Calculated properties

| Crystal | Space group | Theory | Remark | Result | experiment |
|---|---|---|---|---|---|
| Al5Ga3P6Sb2 | Cm | r²SCAN | - | hole conductivity effective mass (directional harmonic mean) 0.271 m_e | - |
| Nb3Ru4Ag | I4/mmm | PBEsol | - | volume 15.3 A^3/atom | - |
| CsCl-type TiCo | - | HSE06 | doubtful | density of states N(E) averaged over approximately E_F ± 0.2 eV 0.312 states/eV per atom; spin polarization ratio near the Fermi energy 61.95 %; largest local spin magnetic moment μ_spin 1.723 μ_B | - |
| α-GeSe | Pnma | r2SCAN+rVV10 | - | volume 23.7 A^3/atom | volume = 22.91 Å³/atom (diffraction) |